Computed values

HSE06@PBE run on Mg2Zn2SeTe3 [Fmm2] finished: computed E_gap = 2.29 eV
DFT-PBE run on ferroelectric LiTaO3 [R3c], +3.6% biaxial strain in the (0001) plane finished: length of lattice vector a = 5.380 Å, lattice constant c = 13.67 Å, crystallographic density Dx = 6.858 g cm⁻³, average nearest-neighbor distance = 1.991 Å, shortest Li nearest-neighbour distance = 2.208 Å, maximum distance from Li to its first-shell neighbors = 2.321 Å; vs measured: unstrained LiTaO3 (3m, R3c): density = 7.45 g/cm³ (single crystal); unstrained LiTaO3 (rhombohedral R3c): a = 5.154, c = 13.784 Å
DFT-PBE run on Pb2AlTaO6 (lead aluminum tantalum oxide) [P4/mmm], under biaxial strain of +1% in the (001) plane, other dimensions fixed finished: average nearest-neighbor distance = 2.119 Å, shortest Pb nearest-neighbour distance = 2.639 Å, maximum distance from Pb to its first-shell neighbors = 3.017 Å
PET-OMAD-S (machine-learned potential) run on Ge3Sn [P-4m2] finished: formation energy from the elements = 0.04 eV/atom
DFT-PBEsol run on intermetallic RhPd2Ni [Pmm2] finished: magnetic moment = 0.41 μ_B/atom
DFT-PBE run on NbW3 [Pm-3m], on the lattice of NbZn3 finished: average DOS within approximately ±0.2 eV of the Fermi level = 1.276 states/eV per atom, Fermi velocity averaged over the Fermi surface = 4.009 10⁵ m/s
DFT-PBEsol run on In2Ga2AsSb3 [Cm], +0.5% biaxial strain parallel to (001) finished: total energy per atom referenced to zero strain = 0.380 meV per atom, average in-plane stress (tensile positive) = 0.413 GPa
DFT-PBEsol run on w-BN [P63mc], uniaxial [0001] strain of +1% finished: computed E_gap = 4.92 eV; vs measured: unstrained BN (hexagonal layered, P63/mmc): band gap = 6.08 eV (two-photon excitation spectroscopy)
GFN1-xTB (tight binding) run on ZrSe2 (zirconium selenide), two-dimensional structure, +3% in-plane uniaxial strain perpendicular to the shortest lattice vector finished: softest optical mode frequency at q = 0 (negative if unstable) = 98.31 1/cm
DFT (LDA) run on NaCl-type ScAs finished: average DOS within approximately ±0.2 eV of the Fermi level = 0.136 states/eV per atom
DFT-PBE run on BaSnZr2O6 (barium tin zirconium oxide) [P4/mmm] (remark: doubtful: it includes the strain energy of another functional's geometry) finished: formation energy from the elements = -2.79 eV/atom
PET-MAD-S 1.6 (machine-learned potential) run on HfO2 (hafnium oxide), two-dimensional structure finished: softest optical mode frequency at q = 0 (negative if unstable) = 272.0 1/cm
DFT-PBE run on AgBr (silver bromide), two-dimensional structure, lattice parameters set to AgI values finished: computed Eg^dir = 2.001 eV
DFT-PBE run on WCrP4 (tungsten chromium phosphide) [Cm] finished: cell volume per atom = 13.9 Å³/atom
DFT-PBE run on Ta2NbC3 (tantalum niobium carbide) [P-3m1], at 1.5 GPa finished: electronic DOS g(EF) = 0.286 states/eV per atom
r2SCAN+rVV10 run on Lu3InN4 [C2/c] (remark: doubtful: it includes the strain energy of another functional's geometry) finished: formation energy from the elements = -1.61 eV/atom